Computed values

Formula  Space group  Case  Theory  Remark  Calculated VBM–CBM gap [eV]  measured
lutetium gold silicide LuAu$_{2}$Si$_{2}$  I4/mmm, No. 139  -  DFT-HSE06  -  0.00  -
PdSn  Pnma  -  AM05  -  0.00  band gap = 0 eV (B31, a metal, no gap)
iron antimonide FeSb$_{2}$  Pnnm, No. 58  -  OFR2  -  0.00  band gap = 0.03 eV (marcasite, single crystal, electrical resistivity)
XeF2  I4/mmm  at 4 GPa  HSE06+D3  -  4.10  -
GaAl$_{3}$As$_{3}$P  Pmm2, No. 25  -  DFT-r2SCAN  -  1.65  -
CdP2  I4122  -  SOGGA  -  0.72  CdP2 (phase not stated): band gap = 1.93 eV (approximate)
SrAu$_{2}$ intermetallic  Fd$\bar{3}$m, No. 227  at the lattice parameters of SrPd$_{2}$  DFT (LDA)  -  0.00  -
scandium aluminum nitride ScAlN$_{2}$  R$\bar{3}$m, No. 166  applied [1$\bar{1}$00]–[11$\bar{2}$0] shear of +4.5%  AM05  -  0.53  -
Ag$_{2}$CuAsTe$_{4}$  I$\bar{4}$, No. 82  biaxial ε$_{∥}$ = -1%, (110) plane  HISS  doubtful  0.57  -
scandium indium gallium nitride Sc$_{3}$In$_{3}$GaN$_{7}$  R3m, No. 160  biaxial ε$_{∥}$ = +0.5%, (0001) plane  DFT-HSE06  -  1.73  -
sodium strontium phosphide NaSrP  R$\bar{3}$m, No. 166  -  DFT-HSE06  -  1.55  -
GeSi$_{5}$  I$\bar{4}$m2, No. 119  -  GFN1-xTB (tight binding)  -  0.47  -
CdZn$_{2}$HgSeTe$_{3}$  Cm, No. 8  -  DFT-HSE06  -  1.18  -
lanthanum rhodium aluminum silicide La$_{2}$Rh$_{2}$AlSi  P4mm, No. 99  at the lattice parameters of La$_{2}$Co$_{2}$AlSi  TM  -  0.00  -
AgCu$_{5}$ intermetallic  P4/mmm, No. 123  pressure: 10 GPa  r2SCAN+D3(BJ)  -  0.00  -
CoPS  P2$_{1}$3, No. 198  -  PBEsol+U  -  1.16  CoPS (pyrite-type derivative, tetragonal): band gap = 0.4 eV (298 K)
open-framework Si (Si24)  Cmcm  +1.12% shear strain between [010] and [001]  DFT-HSE06  -  1.03  unstrained Si (Si24, Cmcm): band gap = 1.35 eV (quasi-direct)
A15 Nb$_{3}$In  -  biaxial ε$_{∥}$ = -1%, (110) plane  LDA (VWN)  -  0.00  unstrained Nb3In (Pm-3n): band gap = 0 eV (a metal, no gap)
indium aluminum nitride In$_{5}$AlN$_{6}$  P31m, No. 157  -  DFT-HSE06  -  1.33  -
Ag2RaSiS4  I-42m  -  DD-RSH-CAM  -  2.60  -
rubidium sodium zinc antimonide RbNaZn$_{2}$Sb$_{2}$  P$\bar{3}$m1, No. 164  -  DFT-HSE06  -  1.27  -
TiZn$_{3}$ intermetallic  P6$_{3}$/mmc, No. 194  at the lattice parameters of ZrZn$_{3}$  vdW-DF-cx  -  0.00  -
indium gallium aluminum antimonide In$_{2}$Ga$_{2}$AlSb$_{5}$  I$\bar{4}$m2, No. 119  -  optB88-vdW  -  0.00  -
TiRhCuGa  F-43m  -1.2% biaxial strain in the (111) plane  DFT-r2SCAN  -  0.00  -
Rh4Sn3Pb5  P-43m  -  rMS-RPBEl  -  0.00  -
Mg2BN2Br  C2/c  -  SCAN+rVV10  -  3.95  -
ZrSHCl  R3m  +2.4% uniaxial strain along [1-100]  r2SCAN+D3(BJ)  -  2.33  -
wurtzite GaP  P6$_{3}$mc, No. 186  biaxial ε$_{∥}$ = +1.5%, (10$\bar{1}$0) plane  DFT-r2SCAN  -  1.56  GaP (wurtzite, P63mc): band gap = 2.13 eV (nanostructure, 4 K)
vanadium molybdenum nitride VMoN  Imma, No. 74  at the lattice parameters of TiMoN  DFT-HSE06  -  0.00  -
indium aluminum selenide InAlSe$_{3}$  R32, No. 155  at the lattice parameters of InAlS$_{3}$  DFT-r2SCAN  -  1.64  -
Cs2NaLiSe2  P-4m2  -  GW (G0W0@r2SCAN)  -  4.14  -
In$_{3}$Al$_{2}$AsSb$_{4}$  R3m, No. 160  pressure: 4.5 GPa  M08-HX  -  3.00  -